Computed values

At the r2SCAN+U level, NiP4O11 (P21/c) shows a theoretical density of 2.86 g/cm³ and an energy relative to competing phases of -7 meV per atom. At the HSE06, on the structure from r2SCAN, of the electrons alone, at long wavelengths level, Ga2GeO4 (Ama2) shows a HSE06 birefringence of 0.097 and an index of refraction calculated with HSE06 of 1.841. According to harmonic phonons (r2SCAN, with PBEsol+U's Born charges), scandium molybdenum nitride (Sc3MoN4) (P2/c) has a minimum optical phonon frequency at q = 0 (r2SCAN, imaginary given as negative) of 47 1/cm, a max. phonon frequency at q = 0 (r2SCAN, without NAC) of 640 1/cm, a r2SCAN frequency of the softest cell-doubling mode (imaginary shown as negative) of -10 1/cm, a largest-magnitude imaginary frequency in the r2SCAN phonon spectrum (shown as negative, 0 if none) of -10 1/cm and a maximum phonon wavenumber at the r2SCAN level of 661 1/cm. According to r2SCAN+rVV10, cadmium zinc telluride (Cd2ZnTe3) (Imm2) has a theoretical density of 5.77 g/cm³, an energy relative to competing phases of 6 meV per atom and an E_coh of 2.49 eV/atom. According to r2SCAN, for the best-conducting or the mean polarisation, intermetallic Y2AgAl3 (R-3m) (remark: above a zero of ε1 at 3.19 eV that is too damped to count) has a lowest plasmon excitation energy (polarization-averaged or polarized along the best-conducting direction) of 13.77 eV. According to r2SCAN+rVV10, BaSeO3 (P21/m) has an E_f of -2.12 eV/atom. Experimentally, BaSeO3 (P21/m) has a formation enthalpy of -1040.6 kJ/mol (single crystal, 298 K). According to r2SCAN meta-GGA, LuYO3 (P63/mmc) has a total magnetic moment per atom of 0.00 μB/atom. According to HSE06 hybrid DFT, Cu2BaGeSe4 (P3121) has a calculated direct gap E_g^dir of 1.60 eV. In experiments on Cu2BaGeSe4 (P3121), the band gap is 1.88 eV (powder). According to Meep, on r2SCAN, intermetallic Mn2FeSn3 (Cmmm) has a wire grid polarizer contrast ratio at 365 nm of 30.7 dB and a transmission of the wire grid at 365 nm of 66 %. According to strained cells' levels (r2SCAN, without spin-orbit coupling), BiSr4NTe (P4/nmm) (temperature: 600, bands: hse06, carriers: holes, doping: 19) has a valence-band deformation potential of 1.3 eV. According to r2SCAN meta-GGA, Al4SiO8 (C2/m) has a κ_lat along the a axis at 300 K from the phonon Boltzmann equation in r2SCAN of 17.11 W/(m K), a BTE-calculated b-direction phonon thermal conductivity κ_ph at 300 K in r2SCAN of 41.43 W/(m K), a lattice thermal conductivity along [001] at 300 K obtained by solving the BTE with r2SCAN force constants of 22.54 W/(m K), a κ-weighted median phonon MFP (r2SCAN, BTE, 300 K) of 50.1 nm, a directionally averaged lattice thermal conductivity κ_l at 300 K for a monoisotopic composition (Peierls–Boltzmann equation, r2SCAN) of 27.81 W/(m K) and a four-phonon scattering rate of heat-carrying phonons normalized to their total rate at 300 K (Boltzmann equation, r2SCAN functional) of 4.0 %. According to r2SCAN meta-GGA, the (201) surface of CaTa2O6 (Pnma) has an ionization energy of 6.25 eV.